Calculated properties

rutile zinc difluoride | a hybrid's calculation of manganese's light (HSE06 ΔSCF on r2SCAN+U's structure, scaled to measurement) | energy of Mn²⁺'s emission: 2.18 eV
Cs3CdBr4Cl (I4/mcm) | a hybrid's calculation of manganese's light (HSE06 ΔSCF on r2SCAN+U's structure, scaled to measurement) | energy of Mn²⁺'s emission: 2.25 eV
defect chalcopyrite CdGa2S4 (I-4) | a hybrid's calculation of manganese's light (HSE06 ΔSCF on r2SCAN+U's structure, scaled to measurement) | energy of Mn²⁺'s emission: 2.05 eV
Cd2P2O7 (C2/m), ion: Mn2+ | a hybrid's calculation of manganese's light (HSE06 ΔSCF on r2SCAN+U's structure, scaled to measurement) | energy of Mn²⁺'s emission: 2.15 eV
Ca3(CN2)S2 (P-3m1) | a hybrid's calculation of manganese's light (HSE06 ΔSCF on r2SCAN+U's structure, scaled to measurement) | energy of Mn²⁺'s emission: 2.11 eV
K2ZnP2O6 (P-42_1m) | a hybrid's calculation of manganese's light (HSE06 ΔSCF on r2SCAN+U's structure, scaled to measurement) | energy of Mn²⁺'s emission: 2.13 eV
thiogallate-type cadmium thioaluminate, ion: Mn2+ | a hybrid's calculation of manganese's light (HSE06 ΔSCF on r2SCAN+U's structure, scaled to measurement) | energy of Mn²⁺'s emission: 2.10 eV
BaCdZnF6 (Cmc21), ion: Mn2+ | a hybrid's calculation of manganese's light (HSE06 ΔSCF on r2SCAN+U's structure, scaled to measurement) | energy of Mn²⁺'s emission: 2.05 eV
calcium zirconium borate (R-3) | a hybrid's calculation of manganese's light (HSE06 ΔSCF on r2SCAN+U's structure, scaled to measurement) | energy of Mn²⁺'s emission: 2.31 eV
Ba2MgB6O12 (R-3) | a hybrid's calculation of manganese's light (HSE06 ΔSCF on r2SCAN+U's structure, scaled to measurement) | energy of Mn²⁺'s emission: 2.01 eV
Ca3Al2Si3O12 (Ia-3d) | a hybrid's calculation of manganese's light (HSE06 ΔSCF on r2SCAN+U's structure, scaled to measurement) | energy of Mn²⁺'s emission: 2.15 eV